Simulation summary

formula & space group & system & functional & remark & result & observed \\
\hline
Ba2Au5As3 & P-4m2 & neutral Au-on-Ba antisite, 30-atom cell & HSEsol & - & N(E) within ~0.4 eV of E_F 0.228 states/eV per atom & - \\
tetragonal W5NbTa2 & I4/mmm & (100) face, 4.5 Å thick & HSE06 hybrid DFT & - & computed bandgap 0.00 eV & - \\
hexagonal AlB5N6 & P-62m & - & r2SCAN+rVV10 & - & ω_max(Γ) of the simulation cell 1434 cm^-1 & - \\
PdPtTe3Se & - & neutral vacancy on the tellurium sublattice (site 1 of 3) in a sheet, 24 atoms per supercell & rVV10 & - & N(E) within ~0.4 eV of E_F 0.512 states/eV per atom & - \\
Sr2SnO4 & P42/ncm & Na substituting for Sn, 1 in 4 & GGA-PBEsol & - & computed max. energy gap near E_F 2.544 eV; computed ε(lowest unoccupied) − ε(highest occupied) 0.000 eV & undoped Sr2SnO4 (Cmce): optical gap 4.6 eV (roughly, at an unstated temperature, by optical absorption) \\
orthorhombic Ni4PtPdB2 & Amm2 & - & r2SCAN meta-GGA & - & density ρ 11.20 g/cm^3; avg. NN distance r_NN 2.088 angstrom; lattice constant a 6.772 angstrom; length of lattice vector b 2.950 angstrom; lattice parameter c 8.277 angstrom; mean interatomic distance between platinum and its 15 nearest neighbouring atoms 2.627 angstrom & - \\
orthorhombic Sn2In6AgAu7 & Pmm2 & neutral silver on the tin site (next to 2 Ag and 5 Au), 32-atom cell, μ_i = μ_i(pure element) & GGA-PBEsol & - & E_f 0.39 eV & - \\
hexagonal ordered ScTe0.5Se0.5 & P-6m2 & neutral interstitial carbon, 48-atom cell, μ_i = μ_i(pure element) & MS-PBEl & doubtful: it includes the strain energy of another functional's geometry & E_f 1.94 eV & - \\
InGaBAs3 & Imm2 & - & r2SCAN0 & - & computed max. energy gap near E_F 1.574 eV; computed ε(lowest unoccupied) − ε(highest occupied) 1.574 eV & - \\
Au5Zn4Ge & P4/mmm & (101) surface, 9.4 Å film & HSE06 hybrid DFT & doubtful: it includes the strain energy of another functional's geometry & surface formation energy 1.02 J/m2 & - \\
CaPtCuGa2 & I-4m2 & neutral Cu-on-Ga antisite, 25-atom cell & HSE06 hybrid DFT & - & N(E) within ~0.4 eV of E_F 0.391 states/eV per atom & - \\
orthorhombic Bi2SnBa2 & Cmc21 & (100) face, 7.0 Å thick & r2SCAN meta-GGA & doubtful & E_vac − E_CBM 2.64 eV & - \\